Computed values

formula  space group  system  theory  result  measured
HfZrTiN3  C2  O substituting for N (site 2 of 3), 1 in 15  r2SCAN meta-GGA  a 5.466 Å; lattice parameter b 9.501 Å; c-axis lattice parameter 3.162 Å; doped-site bond distance d_avg, averaged over the 6 nearest neighbours 2.336 Å; relative change in volume per atom 0.234 %  -
Pb2SSe  R-3m  -  r2SCAN meta-GGA  a 4.297 Å; c-axis lattice parameter 21.04 Å  -
Bi1 Cu1 O1 Se1  P4/nmm, tetragonal  -  r2SCAN meta-GGA  a 3.921 Å; c-axis lattice parameter 9.026 Å  a = 3.929, c = 8.929 Å (powder XRD)
rock-salt lanthanum monoselenide  Fm-3m, cubic  I-on-Se substitution (ISe), 1 of 16 replaced  DFT (PBE)  a 6.127 Å; doped-site bond distance d_avg, averaged over the 6 nearest neighbours 3.193 Å; relative change in volume per atom 1.140 %  -